| Formula | Symmetry | Case | Functional | Remark | Result | lab value |
|---|---|---|---|---|---|---|
| SnPbGeSi3N8 | Pm | +2% biaxial strain in the (001) plane, other dimensions held | DFT-PBE | - | average nearest-neighbor distance 1.823 Å; shortest Pb–neighbor distance in the first coordination shell 2.084 Å; maximum distance from Pb to its first-shell neighbors 2.203 Å | - |
| magnesium titanate (MgTiO3) | R3m | - | MACE-MPA-0 (machine-learned potential) | without LO-TO splitting | highest-frequency Γ mode without LO–TO splitting 707 cm-1 | MgTiO3 (R-3): highest zone-centre phonon = 714 cm⁻¹ (powder, 293 K, Raman spectroscopy) |